DFT results

compound & symmetry & case & experiment & functional & remark & result \\
\hline
BiSb3Te6 & Cm & titanium on the antimony site (site 2 of 3), site fraction 1/9 & - & PBE+D3(BJ) & - & net spin moment of the cell 0.999 μB; largest spin moment on one atom 0.787 μB \\
ordered Ga0.25Al0.75 & - & (100)-oriented slab, thickness ≈ 13 Å, indexed as {211} in the underlying cubic cell, In substituted for the outermost Ga & - & GGA-PBE & - & mean distance to the nearest neighbour 2.838 Å; height between the outermost atoms 13.10 Å; distance from a replaced site to the nearest atom of the rest of the film 3.040 Å \\
α-quartz SiO2 & - & (0001)-oriented surface, film thickness 12.7 Å & - & GGA-PBEsol & - & mean distance to the nearest neighbour 1.600 Å; distance between the film's outermost nuclei 11.80 Å; shortest distance between two atoms 1.519 Å \\
Janus PtSSe & P3m1 & atomically thin sheet, thickness of 4 layers & - & r²SCAN & doubtful & work function 5.8 eV \\
HfTa2Si6 & C222 & - & - & GGA-PBEsol & - & formation energy -0.6 eV/atom \\
trigonal Se & - & - & band gap 1.8 eV (0 K) & PBEsol+D3 & - & computed widest gap near the Fermi level 0.366 eV; computed gap between filled and empty levels 0.366 eV \\
In3P2As & I-4m2 & (100) surface, 8.5 Å film & - & r²SCAN & doubtful: it includes the strain energy of another functional's geometry & surface energy 0.7 J/m2 \\
TaWSe4 & - & atomically thin sheet & - & r²SCAN & - & work function 5.4 eV \\
Zr3NbC4 & R-3m & (11-20)-oriented surface, film thickness 6.6 Å & - & GGA-PBE & - & density of states within about 0.2 eV of the Fermi level 0.367 states/eV per atom \\
Ru2NiCu & R-3m & - & - & GGA-PBE & doubtful: it includes the strain energy of another functional's geometry & formation energy 0.2 eV/atom \\
La2GaAlO6 & R-3 & - & - & HSE & - & computed widest gap near the Fermi level 6.013 eV; computed gap between filled and empty levels 6.013 eV \\
BN & Fmm2 & neutral O interstitial, 24-atom cell, B-rich & - & MACE-MPA-0 (machine-learned potential) & doubtful: it includes the strain energy of another functional's geometry & formation energy 1.1 eV \\
MnS2 & Fd-3m & (001)-oriented surface, film thickness 4.7 Å & - & GGA-PBEsol & - & net magnetic moment 0.6 μB/atom \\
chalcopyrite AgGaSe2 & I-42d & - & band gap 1.76 eV (single crystal, 295 K, optical absorption edge) & GGA-PBE & - & computed band gap 0.2 eV \\
InGa5As6 & Cm & - & - & PET-MAD-S 1.6+D3(BJ) (machine-learned potential) & - & formation energy -0.4 eV/atom \\
In6Se3Te2S & Cm & atomically thin sheet, thickness of 2 layers & - & r2SCAN+D4 & doubtful & ionization energy 5.5 eV \\
InGa2AlS6 & R3 & - & - & SCAN & - & computed band gap 1.4 eV \\
TlInS2 & I222 & - & TlInS2 (P63/mmc): volume 23.43 Å³/atom (diffraction) & r²SCAN & - & volume 26 Å³/atom \\
FeNiB & Fmmm & (110) surface, 7.1 Å film & - & GGA-PBEsol & - & density of states within about 0.2 eV of the Fermi level 0.839 states/eV per atom; spin polarisation near the Fermi level -36.80 %; largest spin moment on one atom 2.697 μB \\
CoAl2 & P-3m1 & - & - & GGA-PBEsol & - & net magnetic moment 0.2 μB/atom \\
GeSc2SeTe3 & - & neutral vacancy on the selenium sublattice in a sheet, 28-atom simulation cell & - & DFT-LDA & doubtful & work function 4.8 eV \\
rhombohedral SbI3 & - & atomically thin sheet, thickness of 2 layers & - & DFT-LDA & - & hole mass (harmonic mean over directions) 1.742 m_e \\
LaMn2Si2 & I4/mmm & (101) surface, 3.8 Å film & - & GGA-PBE & - & density of states within about 0.2 eV of the Fermi level 0.823 states/eV per atom; spin polarisation near the Fermi level -0.31 %; largest spin moment on one atom 2.861 μB \\
Al3Sb2As & I-4m2 & - & - & HSE & - & computed band gap 1.6 eV \\